## NiMn (P4/mmm)
r²SCAN+rVV10 results
magnetization M: 0.00 μB per atom

## MnTi2O4 spinel, [001] axis strained by +3%, remaining dimensions unchanged
PBEsol results
magnetization M: 0.52 μB per atom

## ZrNbMn (Imma)
PW91 results
magnetization M: 0.00 μB per atom

## VSnS4 (P3m1, trigonal), (0001) biaxial strain, ε = -1.5%
PBEsol results
magnetization M: 0.17 μB per atom

## VSeTe, isolated sheet, uniaxial strain of +2% parallel to the shortest primitive vector
r²SCAN+rVV10 results
magnetization M: 0.33 μB per atom

## hexagonal Mn5Si3 (P63/mcm)
PBEsol results
magnetization M: 1.40 μB per atom

## Ba2MnNiO6 (P4/mmm, tetragonal), under uniaxial strain of -1% in the [110] direction
PBEsol results
magnetization M: 0.42 μB per atom

## Na5NiSO2 (P4/mmm, tetragonal)
LDA results
magnetization M: 0.11 μB per atom

## Ba4CoNbO8 (Cmmm, orthorhombic)
r²SCAN results
magnetization M: 0.00 μB per atom

## Y2MnCoO6 (P-6m2, hexagonal), (11-20) biaxial strain, ε = +2%
PBEsol results
remark: not the ground state
magnetization M: 0.56 μB per atom

## MnPd2Sb (P4/mmm, tetragonal), ferromagnetic (001) planes stacked antiferromagnetically
PBE results
magnetization M: 0.00 μB per atom
lab value: MnPd2Sb (phase not stated): saturation moment per atom = 1.1 μB

## Mn2Co3Pt3 (P-4m2, tetragonal)
revTPSS results
magnetization M: 1.60 μB per atom

## Fe2CoPt (Amm2)
r²SCAN results
magnetization M: 2.04 μB per atom

## diiron boride (I4/mcm, tetragonal)
LDA results
remark: doubtful
magnetization M: 0.72 μB per atom
lab value: saturation moment per atom = 1.27 μB (extrapolated to 0 K)

## rutile FeF2 (P42/mnm), +1% uniaxial strain along [001]
PBEsol results
magnetization M: 0.00 μB per atom
lab value: FeF2 (amorphous): saturation moment per atom = 1.3 μB (film, approximate; saturated at high field, below 21 K, magnetization)

## L12-ordered Fe3Au
revPBE results
remark: doubtful
magnetization M: 2.05 μB per atom

## ZnCr2O4 (Fd-3m), +2.4% biaxial strain in the (001) plane
PBEsol results
remark: not the ground state
magnetization M: 0.86 μB per atom

## Ge2VSbSe5 (P3m1, trigonal)
PBE+D2 results
magnetization M: 0.22 μB per atom

## calcite-type ferrous carbonate, ε_biax = +1.6% in the (0001) plane, all other strains zero
PBEsol results
magnetization M: 0.80 μB per atom

## CdMnSe2 (R3m, rhombohedral)
PBEsol results
remark: not the ground state
magnetization M: 1.25 μB per atom

## B20 manganese monosilicide
PBEsol results
magnetization M: 0.49 μB per atom
lab value: saturation moment per atom = 0.2 μB (cubic B20, single crystal, SQUID magnetometry)

## BaPbRu2O6 (P4/nbm)
PBE results
magnetization M: 0.30 μB per atom

## Ag2VGeO5 (P4/nmm, tetragonal)
r²SCAN results
magnetization M: 0.11 μB per atom

## TiBiAl2O6 (R32, rhombohedral)
PBEsol results
magnetization M: 0.10 μB per atom